First-principles data

NbSi (Cmcm)
functional: r2SCAN
ρel-ph (T = 300 K, lowest-resistivity direction): 24.48 μΩ-cm

B₂C₂OTi₄ (P3̄m1)
functional: PBEsol
ρel-ph (T = 300 K, lowest-resistivity direction): 10.29 μΩ-cm
resistivity anisotropy ρ_max/ρ_min: 3.01
phonon-limited electrical resistivity at 77 K from the Ziman formula: 0.50 μΩ-cm
phonon-limited TCR at room temperature: 0.503 % per K
electron momentum relaxation time at room temperature (Drude model): 24.4 fs
DFT-PBEsol intraband plasma frequency: 3.90 eV

SeSiZr (P4/nmm)
functional: PBEsol
ρel-ph (T = 300 K, lowest-resistivity direction): 16.29 μΩ-cm
resistivity anisotropy ρ_max/ρ_min: 3.14
phonon-limited electrical resistivity at 77 K from the Ziman formula: 2.14 μΩ-cm
phonon-limited TCR at room temperature: 0.399 % per K
electron momentum relaxation time at room temperature (Drude model): 37.8 fs
DFT-PBEsol intraband plasma frequency: 2.48 eV

LiMgTi2NbC2O3 (R3m), spin-orbit: if heavy
functional: r2SCAN
ρel-ph (T = 300 K, lowest-resistivity direction): 26.83 μΩ-cm
resistivity anisotropy ρ_max/ρ_min: 613.70
electrical resistivity due to phonon scattering at 77 K in the Ziman approximation, using r2SCAN with any correction for spin-orbit interaction: 3.04 μΩ-cm
temperature coefficient of the phonon-limited resistivity at room temperature (r2SCAN, with any spin-orbit correction): 0.445 % per K
electron Drude lifetime τD at room temperature from r2SCAN, with spin–orbit correction if any: 9.2 fs
plasma frequency (r2SCAN, with any SOC correction): 3.65 eV

DyGaZn (P6₃mc)
functional: PBEsol
ρel-ph (T = 300 K, lowest-resistivity direction): 14.06 μΩ-cm
resistivity anisotropy ρ_max/ρ_min: 3.82
phonon-limited electrical resistivity at 77 K from the Ziman formula: 3.21 μΩ-cm
phonon-limited TCR at room temperature: 0.355 % per K
electron momentum relaxation time at room temperature (Drude model): 37.3 fs
DFT-PBEsol intraband plasma frequency: 2.65 eV

B₄Th (P4/mbm)
functional: PBEsol
ρel-ph (T = 300 K, lowest-resistivity direction): 5.41 μΩ-cm
resistivity anisotropy ρ_max/ρ_min: 2.06
phonon-limited electrical resistivity at 77 K from the Ziman formula: 0.61 μΩ-cm
phonon-limited TCR at room temperature: 0.544 % per K
electron momentum relaxation time at room temperature (Drude model): 24.8 fs
DFT-PBEsol intraband plasma frequency: 4.89 eV

Y3C12Se2 (P-3m1)
functional: PBEsol
ρel-ph (T = 300 K, lowest-resistivity direction): 35.02 μΩ-cm
resistivity anisotropy ρ_max/ρ_min: 2.45
phonon-limited electrical resistivity at 77 K from the Ziman formula: 8.26 μΩ-cm
phonon-limited TCR at room temperature: 0.381 % per K
electron momentum relaxation time at room temperature (Drude model): 10.3 fs
DFT-PBEsol intraband plasma frequency: 3.30 eV

B₈Mg₃Sc (P6/mmm)
functional: PBEsol
ρel-ph (T = 300 K, lowest-resistivity direction): 7.99 μΩ-cm
resistivity anisotropy ρ_max/ρ_min: 3.58
phonon-limited electrical resistivity at 77 K from the Ziman formula: 0.21 μΩ-cm
phonon-limited TCR at room temperature: 0.609 % per K
electron momentum relaxation time at room temperature (Drude model): 16.8 fs
DFT-PBEsol intraband plasma frequency: 5.26 eV

Co₄FeNi₃ (I4/mmm)
functional: PBEsol
ρel-ph (T = 300 K, lowest-resistivity direction): 2.36 μΩ-cm
average phonon-limited current spin polarization: 93 %
unsigned mean current spin polarisation with phonon scattering alone: 93 %
phonon-limited current spin polarization P, maximized over direction: 95 %

Sc2SeS (P-6m2), spin-orbit: if heavy
functional: r2SCAN
ρel-ph (T = 300 K, lowest-resistivity direction): 28.48 μΩ-cm
resistivity anisotropy ρ_max/ρ_min: 1.38
electrical resistivity due to phonon scattering at 77 K in the Ziman approximation, using r2SCAN with any correction for spin-orbit interaction: 4.14 μΩ-cm
temperature coefficient of the phonon-limited resistivity at room temperature (r2SCAN, with any spin-orbit correction): 0.380 % per K
electron Drude lifetime τD at room temperature from r2SCAN, with spin–orbit correction if any: 12.5 fs
plasma frequency (r2SCAN, with any SOC correction): 3.34 eV

Fe6Co2Sn (R-3)
functional: PBEsol
ρel-ph (T = 300 K, lowest-resistivity direction): 6.22 μΩ-cm
average phonon-limited current spin polarization: 91 %
unsigned mean current spin polarisation with phonon scattering alone: 91 %
phonon-limited current spin polarization P, maximized over direction: 92 %

WC-type NV
functional: PBEsol
ρel-ph (T = 300 K, lowest-resistivity direction): 18.56 μΩ-cm
resistivity anisotropy ρ_max/ρ_min: 1.05
phonon-limited electrical resistivity at 77 K from the Ziman formula: 0.54 μΩ-cm
phonon-limited TCR at room temperature: 0.580 % per K
electron momentum relaxation time at room temperature (Drude model): 82.8 fs
DFT-PBEsol intraband plasma frequency: 1.77 eV
lab value: NV (Fm-3m): plasma energy = 8.04 eV (film, 295 K, Drude-Lorentz fit to published optical spectra)